How well do first-principles methods describe CaTaN2 (R-3m)?

### Formation energy
| source | value | notes |
|---|---|---|
| DFT-HSE06 | -1.262 eV/atom | calculated |
| DFT-PBEsol | -1.394 eV/atom | calculated |
| SG4 | -1.303 eV/atom | calculated |
| r2SCAN+SOC | -1.426 eV/atom | calculated |
| DFT-r2SCAN | -1.433 eV/atom | calculated |
| r2SCAN+D3(BJ) | -1.507 eV/atom | calculated |
| PET-MAD-S 1.6 (machine-learned potential) | -1.456 eV/atom | calculated |
| r2SCAN+rVV10 | -1.507 eV/atom | calculated |
| BEEF-vdW | -1.189 eV/atom | calculated |
| RPA@r2SCAN | -1.28 eV/atom | calculated |
| PET-OMat-S (machine-learned potential) | -1.297 eV/atom | calculated |
| optB88-vdW | -1.585 eV/atom | calculated |
| DFT-PBE | -1.219 eV/atom | calculated |
| measured | -643.7 kJ/mol, or -1.668 eV/atom | formation enthalpy, powder, high-temperature oxide melt drop solution calorimetry |